According to PET-OMat-S (machine-learned potential), the (11-20) surface of InAlAsSb (R3m) (4.4 Å film) has a γ$_{surf}$ of 0.4 J/m².
According to HSE, Li4Mn3FeAs4O16 (Pm) (remark: not the ground state; doubtful: it includes the strain energy of another functional's geometry) has a mixing energy relative to LiMnAsO$_4$ and LiFeAsO$_4$ in the Pnma structure of 0.629 meV/atom.
According to r²SCAN, the (001) surface of ScGaO$_3$ (Pnma) (7.5 Å film) has an E$_{vac}$ − E$_{VBM}$ of 6.8 eV.
At the r²SCAN level, cubic potassium hexachlororhenate (remark: not the ground state; doubtful: it includes the strain energy of another functional's geometry) shows a formation enthalpy of -1.5 eV/atom. In the lab, it shows a formation enthalpy of -1333 kJ/mol (solution thermochemistry).
At the PBE+D3(BJ) level, Bi$_3$SbTe$_6$ (Pm) shows a theoretical E$_g$ (direct) of 0.170 eV.
At the GGA-PBE level, the (001) surface of wolframite-type scandium tantalate (7.7 Å film) shows a conduction band minimum below the vacuum level of 3.5 eV.
According to GGA-PBEsol, ZrTiNbN$_3$ (Imm2) has an electronic density of states near the Fermi level (within about 0.2 eV) of 0.393 states/eV per atom.
At the GGA-PBE level, the (11$\bar{2}$0) surface of hexagonal molybdenum phosphide (11.2 Å film) (remark: doubtful: it includes the strain energy of another functional's geometry) shows a γ$_{surf}$ of 2.4 J/m².
According to r²SCAN, the (11-20) surface of CuCrSe2 (R3m) (3.7 Å film) has a work function φ of 5.1 eV.
According to PBE0@PBE, the (10$\bar{1}$0) surface of Ga$_5$AlN$_6$ (P31m) (14.4 Å film) has an E$_{vac}$ − E$_{VBM}$ of 7.2 eV.
According to GGA-PBE, the (11$\bar{2}$0) surface of InGaPAs (R3m) (12.4 Å film) has a conduction band minimum below the vacuum level of 4.1 eV.
According to GGA-PBE, a neutral Ga vacancy (site 2 of 2) in InGa2Al2N5 (Cm) (30-atom cell, from the pure elements) (remark: doubtful: it includes the strain energy of another functional's geometry) has a formation energy of 6.8 eV.
According to DFT-LDA, LiCu$_2$Sn (P6$_3$/mmc) has an electronic density of states near the Fermi level (within about 0.2 eV) of 0.220 states/eV per atom.
According to DFT-LDA, SnSiGe$_2$ (P3m1) has a cell volume per atom of 24 A^3/atom.
According to GGA-PBE, a neutral Ti vacancy (site 2 of 2) in Ba2SrTi3O9 (Pmm2) (30-atom cell) has a maximum spin magnetic moment on a single atom of 0.484 μB.
At the GGA-PBE level, a Hg-on-In substitution (next to 9 Al, 4 Cu and 2 In) in CuInAl (Amm2) (25% Hg) shows an electronic density of states near the Fermi level (within about 0.4 eV) of 0.356 states/eV per atom.
According to GGA-PBEsol, HfWO$_4$ (P2$_1$) has an incompressibility of 257 GPa.
According to GGA-PBE, a sheet of CdGeCl6 has an E$_{vac}$ − E$_{VBM}$ of 7.7 eV.
At the GGA-PBEsol level, the (001) surface of Sn3Ge (C2/c) (6.0 Å film) shows a γ$_{surf}$ of 0.4 J/m².
According to HSE06@PBE, the (010) surface of MgCd2HgSe4 (Cm) (4.3 Å film) has a theoretical band gap E$_g$ of 2.7 eV.
According to B3LYP, Pb$_2$SnHfO$_6$ (P4mm) has a theoretical band gap E$_g$ of 4.0 eV.
According to DFT-LDA, the (110) surface of tetragonal lanthanum dicarbide (I4/mmm) (11.2 Å film) has a work function φ of 2.7 eV.
At the r²SCAN level, the (11$\bar{2}$0) surface of TiTaAlC (P$\bar{3}$m1) (7.7 Å film) shows a work function φ of 3.5 eV.
According to MACE-MPA-0 (machine-learned potential), SiGe5N8 (I-4) has an incompressibility of 187 GPa.